Computed values

epsilon-SnCu3 (Pmmn, no. 59) by r2SCAN → ρ(300 K) 6.2 μΩ cm [experiment: SnCu3 (Cmcm): resistivity 8.93 μΩ cm (polycrystal, 295 K, van der Pauw)]
MgCuGe (F-43m) by r2SCAN → ρ(300 K) 7.7 μΩ cm